Simulation summary

Compound  Space group  Case  expt.  Functional  Remark  Result
CsRbHfF6  P3m1  -  -  PBEsol  -  mean electron effective mass 0.52 electron masses
HfMoCo2Si2  Pmc21  ε_biax = +0.75% in the (001) plane  -  PBE  -  density of states within about 0.4 eV of the Fermi level 0.596 states/eV per atom; energy relative to the unstrained cell 1.717 meV/atom; mean in-plane stress, positive in tension 2.728 GPa
PtMgO2  R-3m  -  -  PW91  -  formation energy -1.48 eV per atom
ScBN2  Cm  ε_biax = -1% in the (001) plane  -  PBE  -  longest distance from B to its first shell of neighbours 1.701 Å; strain normal to the (001) plane 0.803 %
CaMnO3  I4/mcm  -  -  RPBE  doubtful  mean electron effective mass 0.38 electron masses
VSnAs2Cl2  P2/m  -  -  LDA  -  density of states within about 0.2 eV of the Fermi level 0.573 states/eV per atom; spin polarisation near the Fermi level 30.29 %; largest spin moment on one atom 0.515 μB
YInGaN3  C2/m  at 6 GPa  -  LAK  -  calculated smallest direct gap 1.836 eV
HfPtTe4  P2/m  at 4 GPa  -  optB88-vdW  -  density of states within about 0.2 eV of the Fermi level 0.397 states/eV per atom
2H-MoTe2  P63/mmc  +1.5% biaxial strain in the (0001) plane, other dimensions held  -  rev-vdW-DF2  -  mean distance to the nearest neighbour 2.743 Å; shortest distance from Mo to its first shell of neighbours 2.743 Å; longest distance from Mo to its first shell of neighbours 2.743 Å
ZrTiN2  P4/mmm  +0.75% biaxial strain in the (100) plane  -  PBEsol  -  density of states within about 0.2 eV of the Fermi level 0.411 states/eV per atom; mean Fermi velocity 7.381 10⁵ m/s; energy relative to the unstrained cell 2.103 meV/atom; mean in-plane stress, positive in tension 4.091 GPa
Hf5S6Se4  P3m1  +2% biaxial strain in the (0001) plane  -  PBE+D3(BJ)  -  strain normal to the (0001) plane -0.843 %
Mn3TeO6  R-3  -  band gap 2.6 eV (powder, UV-vis diffuse reflectance)  mBJ  not the ground state  calculated band gap 1.84 eV
PtSn4  Ccce  ε_biax = -1.5% in the (001) plane  -  MACE-MPA-0 (machine-learned potential)  -  energy relative to the unstrained cell 3.658 meV/atom; mean in-plane stress, positive in tension -1.652 GPa
Hf3SnO8  P-4m2  at 6 GPa  -  r²SCAN  -  volume 10.8 Å³ per atom
Mg2AgSn2  I41/amd  ε_biax = +1.5% in the (100) plane  -  SevenNet-l3i5 (machine-learned potential)  -  energy relative to the unstrained cell 1.615 meV/atom; mean in-plane stress, positive in tension 0.715 GPa
cubic PbHfO3  Pm-3m  -  PbHfO3 (Pbam): volume 14.10 Å³/atom (100 K, diffraction)  AM05  -  volume 14.0 Å³ per atom